rhombohedral ZnCuBa2 (R3m) by PBEsol => elastic stiffness constant C13 7.55 GPa, elastic stiffness constant C33 18.86 GPa, elastic stiffness constant C44 4.38 GPa, direction-averaged Drude plasma frequency 3.618 eV, ab-plane unscreened plasma frequency 3.922 eV, Drude ħω_p (c-axis component) 2.914 eV
tetragonal In6Pt (P4/mmm) by PBEsol => average volume per atom 24.0 Å³ per atom
orthorhombic CuSrO2 (Cmcm), -1% (010) biaxial strain by PET-OMAD-S (machine-learned potential) => lowest zone-center optical phonon frequency (negative if imaginary) 82.32 cm⁻¹
trigonal Ge2Y2S5 (P-3m1) by LDA => average volume per atom 21.5 Å³ per atom
rhombohedral LiGeNO (R3m) by HSE06 => theoretical bandgap energy 4.12 eV
tetragonal PbMgCs2S4 (I-42m) by PET-OMAD-S (machine-learned potential) => polycrystalline shear modulus in the Voigt-Reuss-Hill approximation 12.30 GPa, Young's modulus (Voigt–Reuss–Hill average) 30.92 GPa, elastic stiffness constant C11 40.23 GPa, elastic stiffness constant C12 7.14 GPa, elastic stiffness constant C13 5.79 GPa, elastic stiffness constant C33 81.52 GPa
Al4AsSb3 (P3m1) by LDA => lowest zone-center optical phonon frequency (negative if imaginary) 43.03 cm⁻¹
tetragonal PbLi2GeTe4 (I-42m) by r2SCAN => average volume per atom 30.1 Å³ per atom
rhombohedral RbSr2NaCl6 (R3) by r2SCAN (remark: doubtful) => hole eff. mass (directional harmonic avg.) 4.361 m0
trigonal Hg2PdY3 (P-3m1) by HSE06 => K_0 77 GPa
tetragonal lanthanum tantalate (LaTaO4) (I4_1/amd) by HSE06 => theoretical E_g (direct) 6.152 eV
monoclinic SnCu5 (P2/m) by r2SCAN+SOC => electronic density of states near the Fermi level (within about 0.4 eV) 0.268 states/eV per atom
monoclinic Tl3TeBr (C2/m), in the Tl3TeCl lattice by r2SCAN+rVV10 => nearest-neighbor distance averaged over all atoms 3.183 Å, average Br-site bond length (5 nearest neighbors) 3.279 Å
orthorhombic NiRuTiW (Pmmm) by HISS => average volume per atom 13.6 Å³ per atom
rhombohedral CuSrGe2 (R-3m) by r2SCAN => electronic density of states near the Fermi level (within about 0.2 eV) 0.280 states/eV per atom, mean carrier speed at the Fermi energy 7.587 10⁵ m/s, direction-averaged Drude plasma frequency 4.568 eV, ab-plane unscreened plasma frequency 4.885 eV, Drude ħω_p (c-axis component) 3.858 eV, mean ρ_0 × λ over crystal directions 19.18 10⁻¹⁶ Ω m²
monoclinic ZnMg3O4 (C2/m), -1.5% (100) biaxial strain by r2SCAN => strain energy per atom 5.817 meV per atom, average in-plane normal stress (+ tensile, − compressive) -6.519 GPa
orthorhombic Mg2PN3 (Cmc2_1), +2% (100) biaxial strain by HSE06 => theoretical E_g (direct) 5.754 eV
monoclinic Cd2Zn2SeS2Te (Cm) by HISS => conduction-band effective mass 0.18 m0
ScNi5 (F-43m), +1.6% biaxial strain in the (111) plane, other dimensions held by LDA => electronic density of states near the Fermi level (within about 0.2 eV) 1.425 states/eV per atom, strain energy per atom 8.233 meV per atom, average in-plane normal stress (+ tensile, − compressive) 6.869 GPa
Hf2V3Pt (R-3m), -1.5% uniaxial strain along [0001] by r2SCAN+D3(BJ) => average volume per atom 15.9 Å³ per atom
orthorhombic BiBaO2Cl (Cmcm) by PBEsol => average volume per atom 21.4 Å³ per atom
ZnCd4S2Se3 (R3m) by r2SCAN+rVV10 => average volume per atom 25.8 Å³ per atom
Sn3S4Se2 (C2/m), -1.5% uniaxial strain along [010] by HSE06+D3(BJ) => theoretical E_g (direct) 1.916 eV, strain energy per atom 2.050 meV per atom, σ_uniaxial (tensile > 0) -1.937 GPa
rhombohedral ZnCo4Mn3 (R-3m) by r2SCAN => lowest zone-center optical phonon frequency (negative if imaginary) 111.0 cm⁻¹
MgHgMo2N4 (P-3m1) by HSE06 => electronic density of states near the Fermi level (within about 0.2 eV) 0.254 states/eV per atom
orthorhombic MoW4 (Fmmm) by r2SCAN => a-axis length 3.163 Å, b lattice parameter 4.480 Å, c 22.38 Å, volumetric mass density 17.41 g/cc, nearest-neighbor distance averaged over all atoms 2.739 Å, minimum first-shell coordination distance d_min of Mo 2.737 Å
orthorhombic VHf2N3 (Immm) by r2SCAN => average volume per atom 11.0 Å³ per atom
tetragonal BaO2 (I4/mmm), +3.6% shear strain between [001] and [110] by r2SCAN => lowest zone-center optical phonon frequency (negative if imaginary) 168.3 cm⁻¹, average high-frequency dielectric constant 3.362, static refractive index n(0) averaged over directions 1.834; vs expt.: unstrained BaO2 (I4/mmm): refractive index 1.85 (at 589 nm, greatest principal value)
orthorhombic Ag5Cr (Cmmm) by PBEsol+DMFT => largest screened d-shell local moment in the paramagnetic phase 4.563 μ_B, instantaneous d-shell moment (maximum over sites) 4.613 μ_B
tetragonal Al2GaInP4 (I-4) by PBEsol => average volume per atom 21.5 Å³ per atom
Cs2KAgF6 (Fm-3m) by HSE06 => average volume per atom 20.1 Å³ per atom; vs expt.: volume 19.31 Å³/atom (diffraction)
rhombohedral AlIn4As4Sb (R3m) by HISS => theoretical E_g (direct) 0.934 eV, hole eff. mass (directional harmonic avg.) 0.143 m0